1. La₂BeGa₂O₇ (P4̄2₁m): r²SCAN volume 13.2 Å3/atom
2. SrMgAg₄Al₂ (R3̄m): r²SCAN volume 20.6 Å3/atom
3. FrAl₅S₈ (C2/m): r²SCAN volume 19.7 Å3/atom
4. Ti (R-3m): r²SCAN volume 17.4 Å3/atom; vs experiment: Ti (P63/mmc): volume 17.66 Å³/atom (diffraction)
5. manganese mononitride (F4̄3m): r²SCAN volume 11.0 Å3/atom
6. Ba₂PdAu₄Sn₃ (P4̄m2): r²SCAN volume 25.4 Å3/atom
7. CaNi₃B₂ (P6₄22): r²SCAN volume 10.7 Å3/atom
8. BiScCl6 (C2): r2SCAN+rVV10 volume 28.4 Å3/atom
9. C₁₇H₁₂FN₃OS₂ (P1̄): r2SCAN+rVV10 volume 10.1 Å3/atom
10. Nd₁₂Re₅C₁₅ (P6̄2m): r²SCAN volume 17.5 Å3/atom
11. ordered Hf₀.₅Ti₀.₅As (P6₃mc): r²SCAN volume 18.6 Å3/atom
12. Fe₃Ni₅ (Cmmm): r²SCAN volume 11.0 Å3/atom